## Ag3RbTe2 in No. 164, neutral Li interstitial, 36 atoms per supercell
PBEsol results
calculated maximum bandgap in the neighbourhood of the Fermi energy: 1.371 eV
calculated highest occupied to lowest unoccupied eigenvalue gap: 0.000 eV

## Ba4SbBiO in I4mm, Te substituting for Sb, 1 in 5
HSE06 results
remark: doubtful: the cells may be in different spin or electronic states, so their differences needn't come from the stated change
calculated maximum bandgap in the neighbourhood of the Fermi energy: 0.929 eV
cell spin magnetic moment: 1 μB

## zinc-blende aluminium nitride
HSE06 results
calculated maximum bandgap in the neighbourhood of the Fermi energy: 4.551 eV
calculated highest occupied to lowest unoccupied eigenvalue gap: 4.551 eV
lab value: band gap 5.34 eV (zincblende)

## CdAg4Ge2S7 in No. 9, Sn-on-Ge substitution (site 2 of 2), 1 out of 4
HSE06 results
calculated maximum bandgap in the neighbourhood of the Fermi energy: 1.756 eV
calculated highest occupied to lowest unoccupied eigenvalue gap: 1.756 eV

## Sr3GeSe4 in No. 31, neutral Sr vacancy defect (site 1 of 2), 32 atoms per supercell
r2SCAN+rVV10 results
calculated maximum bandgap in the neighbourhood of the Fermi energy: 0.872 eV
calculated highest occupied to lowest unoccupied eigenvalue gap: 0.872 eV

## AlSCl in No. 12
DD-r2SCANH results
calculated maximum bandgap in the neighbourhood of the Fermi energy: 6.181 eV
calculated highest occupied to lowest unoccupied eigenvalue gap: 6.181 eV

## ScGa4Al3N8 in Cm, neutral O interstitial, 32-atom cell
DD-r2SCANH+SOC results
calculated maximum bandgap in the neighbourhood of the Fermi energy: 4.592 eV
calculated highest occupied to lowest unoccupied eigenvalue gap: 4.592 eV

## SnHf4S3Se7 in No. 156, Nb-on-Hf substitution (site 2 of 4), 1 out of 12
HSE06+D3(BJ) results
remark: doubtful
calculated maximum bandgap in the neighbourhood of the Fermi energy: 0.308 eV

## Cd3Se2Te in No. 43, neutral Cd vacancy defect (site 2 of 3), 24 atoms per supercell
HSE06 results
calculated maximum bandgap in the neighbourhood of the Fermi energy: 1.451 eV
calculated highest occupied to lowest unoccupied eigenvalue gap: 1.451 eV

## Al4Ga3As7 in No. 146, neutral As vacancy defect (site 3 of 3), 28 atoms per supercell
PBEsol results
calculated maximum bandgap in the neighbourhood of the Fermi energy: 0.983 eV
calculated highest occupied to lowest unoccupied eigenvalue gap: 0.000 eV

## Hg2Cd3MgTe6 in No. 156, Ag-on-Cd substitution (site 1 of 3), 1 out of 9
HSE06 results
remark: doubtful
calculated maximum bandgap in the neighbourhood of the Fermi energy: 0.768 eV

## AlSeI in C2/m
HSE06+D3(BJ) results
calculated maximum bandgap in the neighbourhood of the Fermi energy: 2.735 eV
calculated highest occupied to lowest unoccupied eigenvalue gap: 2.735 eV

## Cu2CdSiS4 in Pmn21, Y substituting for Cd, 1 in 4
HSE06 results
remark: doubtful: the moment doesn't fit the electron count, so bands are partly filled on this k-mesh
calculated maximum bandgap in the neighbourhood of the Fermi energy: 2.347 eV
calculated highest occupied to lowest unoccupied eigenvalue gap: 0.000 eV
cell spin magnetic moment: 0.750 μB
max. atomic spin moment ms: 0.331 μB
lab value: undoped Cu2CdSiS4 (wurtz-stannite, Pmn21): band gap 2.45 eV (300 K, indirect)

## kesterite-type copper zinc tin sulphide, Rh-on-Zn substitution, 1 out of 4
HSE06 results
calculated maximum bandgap in the neighbourhood of the Fermi energy: 0.265 eV
calculated highest occupied to lowest unoccupied eigenvalue gap: 0.000 eV

## GaS (gallium monosulfide) in No. 58, neutral S vacancy defect, 64 atoms per supercell
DD-RSH-CAM results
calculated maximum bandgap in the neighbourhood of the Fermi energy: 2.346 eV
calculated highest occupied to lowest unoccupied eigenvalue gap: 2.346 eV
lab value: undoped GaS (β): band gap 2.5 eV (indirect)

## GeSe2 (germanium(IV) selenide) in No. 122
HSE06 results
calculated maximum bandgap in the neighbourhood of the Fermi energy: 2.577 eV
calculated highest occupied to lowest unoccupied eigenvalue gap: 2.577 eV
lab value: GeSe2 (amorphous): optical gap 2.2 eV (optical absorption)

## rock-salt ZnO in Fm-3m, V substituting for Zn, 12.5% V
r2SCANh results
remark: doubtful: the run may have ended in a false, metastable or unconverged electronic or spin state
calculated maximum bandgap in the neighbourhood of the Fermi energy: 2.340 eV
calculated highest occupied to lowest unoccupied eigenvalue gap: 0.000 eV
lab value: undoped ZnO (phase not stated): band gap 3.37 eV (bulk literature value)

## Ca2LiNSe in No. 123, neutral Xe interstitial, 40 atoms per supercell
HSE12 results
calculated maximum bandgap in the neighbourhood of the Fermi energy: 1.986 eV
calculated highest occupied to lowest unoccupied eigenvalue gap: 1.986 eV

## BaHfS3 (barium hafnium sulfide) in No. 167, neutral S vacancy defect, 30 atoms per supercell
PBEsol results
calculated maximum bandgap in the neighbourhood of the Fermi energy: 1.184 eV
calculated highest occupied to lowest unoccupied eigenvalue gap: 0.000 eV

## AgScTe2 in No. 164
M05 results
calculated maximum bandgap in the neighbourhood of the Fermi energy: 1.531 eV
calculated highest occupied to lowest unoccupied eigenvalue gap: 1.531 eV

## Li2B2S5 in Cmcm, Si substituting for B, 1 in 8
r2SCANh results
calculated maximum bandgap in the neighbourhood of the Fermi energy: 1.899 eV
calculated highest occupied to lowest unoccupied eigenvalue gap: 1.899 eV
cell spin magnetic moment: 1 μB
max. atomic spin moment ms: 0.393 μB

## Ga2Ag2STe3 in No. 5, neutral antisite S on the Te sublattice (site 1 of 2), 32 atoms per supercell
r2SCANh results
calculated maximum bandgap in the neighbourhood of the Fermi energy: 1.440 eV
calculated highest occupied to lowest unoccupied eigenvalue gap: 1.440 eV

## Zn5HgS4Se2 in No. 1, Cd-on-Zn substitution (site 1 of 5), 1 out of 10
HSE03 results
calculated maximum bandgap in the neighbourhood of the Fermi energy: 1.752 eV
calculated highest occupied to lowest unoccupied eigenvalue gap: 1.752 eV

## Ga2CaAs2O7 in No. 155, F-on-O substitution (2-fold site), 1 out of 21
HSE06 results
calculated maximum bandgap in the neighbourhood of the Fermi energy: 3.906 eV
calculated highest occupied to lowest unoccupied eigenvalue gap: 0.728 eV
cell spin magnetic moment: 1 μB
max. atomic spin moment ms: 0.060 μB

## CuLa2SbS5 in No. 46
rev-vdW-DF2 results
calculated maximum bandgap in the neighbourhood of the Fermi energy: 1.530 eV
calculated highest occupied to lowest unoccupied eigenvalue gap: 1.530 eV
lab value: band gap 2.06 eV

## OsSi2 in Cmce
HSE06 results
calculated maximum bandgap in the neighbourhood of the Fermi energy: 1.530 eV
calculated highest occupied to lowest unoccupied eigenvalue gap: 1.530 eV
lab value: band gap 1.4 eV (β-FeSi2 type, orthorhombic, 300 K, indirect)

## Ga3In5TeSe7 in No. 156
HSE06+D3(BJ) results
calculated maximum bandgap in the neighbourhood of the Fermi energy: 0.719 eV
calculated highest occupied to lowest unoccupied eigenvalue gap: 0.719 eV

## β-indium(II) selenide in No. 194, Ga-on-In substitution, 1 out of 16
HSE06+D3(BJ) results
calculated maximum bandgap in the neighbourhood of the Fermi energy: 1.256 eV
calculated highest occupied to lowest unoccupied eigenvalue gap: 1.256 eV
lab value: undoped InSe (P63/mmc): band gap 1.34 eV (single crystal, 17 K, optical absorption edge)

## Al2Ga3PAs4 in No. 1
HSE06 results
calculated maximum bandgap in the neighbourhood of the Fermi energy: 2.045 eV
calculated highest occupied to lowest unoccupied eigenvalue gap: 2.045 eV

## Al2GaN2P in No. 1
PBE0 results
calculated maximum bandgap in the neighbourhood of the Fermi energy: 1.334 eV
calculated highest occupied to lowest unoccupied eigenvalue gap: 1.334 eV

## PdMg2O4 in No. 65, Pt-on-Pd substitution, 1 out of 4
r2SCAN+rVV10 results
calculated maximum bandgap in the neighbourhood of the Fermi energy: 1.726 eV
calculated highest occupied to lowest unoccupied eigenvalue gap: 1.726 eV

## ZnNaRbS2 in No. 15, neutral S vacancy defect, 30 atoms per supercell
HSE06 results
calculated maximum bandgap in the neighbourhood of the Fermi energy: 2.407 eV
calculated highest occupied to lowest unoccupied eigenvalue gap: 2.407 eV